First-principles data

- ZrGeSi4N8 (P1): mBJ computed band gap 3.26 eV
- Sm2O2Te(101) surface (I4/mmm), 7.5 Å slab: DFT (PBEsol) computed band gap 0.00 eV
- LiLu2Pt(110) surface (Fm-3m), 4.8 Å slab: r2SCAN meta-GGA density of states within about 0.2 eV of the Fermi energy 1.075 states/eV per atom
- Al2GaP2As (P3m1), (11-20) surface, 7.8 Å film: PBEsol+D3(BJ) (remark: doubtful: it includes the strain energy of another functional's geometry) E_surf 1.16 J m⁻²
- NiAs-type NiBi(10-10) surface, 7.2 Å slab: DFT-LDA density of states within about 0.2 eV of the Fermi energy 0.929 states/eV per atom
- BaS2(001) surface (Cmcm), 6.0 Å slab: PBE+D3(BJ) conduction band minimum below the vacuum level 2.60 eV
- MgCdS2 (P3m1), neutral S vacancy (next to 1 Cd and 3 Mg), 36-atom cell, from the pure elements: r2SCAN meta-GGA formation energy E_f 4.04 eV
- LiPd (P-6m2), neutral Pd vacancy, Li-rich limit, 36-atom supercell: DFT (PBEsol) formation energy E_f 1.11 eV
- β-TaNO (P21/c), P incorporated on the O sublattice, 1 out of 8: DFT (PBE) total magnetization of the cell 0.999 μ_B, maximum local spin moment 0.252 μ_B
- KMo2AgC2 (P-6m2), neutral Ag vacancy, 24-atom supercell, referenced to the pure elements: DFT-LDA (remark: doubtful: it includes the strain energy of another functional's geometry) formation energy E_f 1.59 eV
- delta′-LiAl3(111) surface (Pm-3m), 4.6 Å slab: MACE-MPA-0 (machine-learned potential) E_surf 0.65 J m⁻²
- HfGeTe4 (Cmc21): PBE+D3(BJ) average volume per atom 28.0 Å³ per atom [experimental value: volume = 29.03 Å³/atom (290 K, diffraction)]
- NbTaAl6 (Cmmm), Cu incorporated on the Al sublattice (site 2 of 3), 1 out of 24: PET-OMat-S (machine-learned potential) substitution energy E_sub 0.38 eV
- NbMoS4 (Cm), two-dimensional structure, 3-layer: vdW-DF-C09 density of states within about 0.2 eV of the Fermi energy 0.505 states/eV per atom
- Si2Ge3C3 (R3m): optB88-vdW maximum zone-centre phonon frequency ω_max of the modelled cell 647.4 cm⁻¹, ΔE_mix vs. P-43m Si5C3 and P-43m Ge5C3 45.76 meV atom⁻¹
- HfO2 (P42/nmc), (100) surface, 16.0 Å film: HSE06@PBE conduction band minimum below the vacuum level 1.29 eV [experimental value: HfO2 (phase not stated): electron affinity = 2.7 eV]